First-principles data

| formula | space group | case | functional | remark | result | measured |
|---|---|---|---|---|---|---|
| Li₄AuNI₂ | Immm | - | MS0 | - | energy of formation -0.82 eV/atom | - |
| MoSnS₂Te₂ | C2 | - | hybrid DFT (HSE06) | - | mean distance from the Mo site to its 2 nearest neighbours 2.169 Å | - |
| Sn2S2SeTe | P1 | - | vdW-DF3-opt1 | - | volume 25.6 Å³/atom | - |
| Zr₂PdIrCu₂In₂ | P-4m2 | - | DFT (PBEsol) | - | phonon-limited resistivity at 300 K 69.2 μΩ cm | - |
| HgNi | Pm-3m | on the lattice of AuNi | DFT (PBEsol) | - | density of states within about 0.2 eV of the Fermi level 0.546 states/eV per atom; mean Fermi velocity 6.031 10⁵ m/s; largest spin moment on one atom 0.000 μB | - |
| 2H-WS2 | P63/mmc | - | optB88-vdW | without LO-TO splitting | top optical phonon 431 cm-1 | highest zone-centre phonon = 438 cm⁻¹ (at 300 K, by infrared reflectance, on a pressed pellet) |
| RuCu₂Al | Pmmm | - | HSEsol | - | calculated band gap 0.00 eV | - |
| Fe3O4 | Fd-3m | at 5 GPa | DFT-LDA | - | density of states within about 0.4 eV of the Fermi level 0.917 states/eV per atom; spin polarisation near the Fermi level -77.47 %; largest spin moment on one atom 3.194 μB | Fe3O4 (Fd-3m) at ambient pressure: ordered moment = 3.82 μB (for Fe, A site, polarized neutron diffraction) |
| KSr₂O₆I | R-3 | +0.75% biaxial strain in the (11-20) plane | DFT (r2SCAN) | - | volume 15.6 Å³/atom | - |
| Mg2Hg3O5 | I4/mmm | - | SCAN | doubtful: it includes the strain energy of another functional's geometry | energy of formation -1.16 eV/atom | - |
| HgPb3Se3Te | R3m | - | DFT-LDA | - | mean electron mass 0.18 m_e | - |
| V₅Cu | Cmmm | - | rev-vdW-DF2 | - | energy of formation 0.08 eV/atom | - |